Computed values

| compound | symmetry | system | functional | remark | result | observed |
|---|---|---|---|---|---|---|
| trigonal BaSn2Bi2 | #164 | - | LDA | without LO-TO splitting | highest-frequency Γ mode without LO–TO splitting 101 1/cm | - |
| trigonal InGaAlN3 | #156 | - | PW91 | - | cell volume per atom 13 Å³ per atom | - |
| orthorhombic Eu5Bi2P2 | #64 | - | PBE+U | - | magnetic moment 3.9 Bohr magnetons per atom | - |
| rhombohedral ordered HgSe0.5Te0.5 | #160 | pressurized to 3 GPa | Stillinger-Weber (force field) | without LO-TO splitting | highest-frequency Γ mode without LO–TO splitting 219 1/cm | - |
| K2Sb2ZrS6 | P-3 | - | MACE-MPA-0 (machine-learned potential) | - | B_0 28 GPa | - |
| delafossite LuAgO2 | - | - | PBEsol | - | lowest Γ-point phonon frequency excluding acoustic modes (imaginary reported as negative) 77.86 1/cm; ⟨ε_∞⟩ 5.377; orientationally averaged refractive index in the long-wavelength limit 2.319; signed birefringence (n_ε − n_ω) -0.092 | - |
| orthorhombic yttrium orthoaluminate | #62 | - | LAK | - | calculated smallest direct gap 6.566 eV | - |
| K2ClBr | Cm | - | LAK | doubtful: it includes the strain energy of another functional's geometry | formation energy -2.2 eV/atom | - |
| hexagonal molybdenum mononitride | #194 | - | PW91 | doubtful: it includes the strain energy of another functional's geometry | E − E(P63mc) 12.39 meV per atom | - |
| tetragonal InAl2PAs2 | #119 | pressurized to 1 GPa | r2SCAN | - | ΔV/V_0 -1.307 % | - |
| Zr3Ni3Sb4 | I-43d | - | r2SCAN | - | cell volume per atom 19 Å³ per atom | volume = 18.60 Å³/atom (295 K, diffraction) |
| hexagonal NiAg | #187 | - | PBE | - | cell volume per atom 14 Å³ per atom | - |